Computed values

Formula, Space group, System, Functional, LDA equilibrium volume [Å³ per atom], E_f (LDA) [eV atom⁻¹], measured
La3Au3Sb4, I-43d, compare: mixture, DFT (LDA), 24.97, -1.001, -
Na2SO3, P-3, compare: mixture, DFT (LDA), 12.26, -1.930, "volume = 13.10 Å³/atom (diffraction), formation enthalpy = -263.1 kcal/mol (298 K)"
NaOs2P2, I4/mmm, compare: mixture, DFT (LDA), 15.10, -0.373, -
NaLi2AlF6, Pc, compare: mixture, DFT (LDA), 9.32, -3.407, -
ZrTa2B6, P63/mmc, compare: mixture, DFT (LDA), 9.15, -0.850, -